Simulation summary

[PBEsol] Al₄AsP₃ in P4̄3m, no. 215: mean atomic volume = 21 A^3/atom
[r2SCAN] GaHgInTe₄ in I4̄, no. 82: mean atomic volume = 34 A^3/atom
[rev-vdW-DF2] HfPtS₄ in C2/m, no. 12: mean atomic volume = 20 A^3/atom
[PBEsol] PdAl2 in Fm-3m: mean atomic volume = 17 A^3/atom
[PET-MAD-S 1.6 (machine-learned potential)] LiRhAl2 in Fm-3m: mean atomic volume = 14 A^3/atom [experiment: volume = 13.35 Å³/atom (diffraction)]
[PET-OMat-S (machine-learned potential)] NTaV in P4/nmm, no. 129: mean atomic volume = 12 A^3/atom
[PBEsol] Co₄LaZn in P6̄m2, no. 187: mean atomic volume = 14 A^3/atom
[LDA] Pb2SnSeTe2 in P-3m1: mean atomic volume = 30 A^3/atom
[SevenNet-l3i5 (machine-learned potential)] LaAgF4 in R-3m: mean atomic volume = 17 A^3/atom
[PET-OMat-S (machine-learned potential)] vacancy-ordered double perovskite cesium hexachlorotungstate(IV): mean atomic volume = 33 A^3/atom [experiment: volume = 29.87 Å³/atom (293 K, diffraction)]
[SevenNet-l3i5 (machine-learned potential)] NaBiS2 in I41/amd: mean atomic volume = 24 A^3/atom
[PET-OMat-S+D3(BJ) (machine-learned potential)] demicheleite-(Br) (bismuth sulfobromide): mean atomic volume = 27 A^3/atom [experiment: volume = 26.00 Å³/atom (diffraction)]